Computed values

In6 Sb3 Se1 Te2 in C2/m, monoclinic, on the lattice of Y6Sb3Te2Se
functional: LDA (VWN)
calculated band-gap energy: 0.0 eV

Al2 In1 N6 Sc3 in Pmmm, orthorhombic
functional: WC
calculated band-gap energy: 0.7 eV

CuScSe2 in Pmm2, at 0.5 GPa
functional: vdW-DF2
calculated band-gap energy: 1.5 eV

rocksalt CaTe
functional: GW (G₀W₀@PBE)
calculated band-gap energy: 2.8 eV
expt.: optical gap 4.1 eV

C4 Hf3 V1 in Pm-3m, cubic
functional: PBEsol+DMFT
calculated band-gap energy: 0.0 eV

Ca1 Se4 Te1 Zn4 in Imm2, orthorhombic, +4.5% shear strain between [100] and [010]
functional: hybrid DFT (HSE06)
calculated band-gap energy: 2.0 eV

Al1 Cu1 Te2 in R-3m, rhombohedral
functional: TASK
calculated band-gap energy: 0.0 eV
expt.: Al1 Cu1 Te2 (I-42d): band gap 2.06 eV

Hf1 Si1 Ta1 in Ima2, orthorhombic
functional: hybrid DFT (HSE06)
calculated band-gap energy: 0.0 eV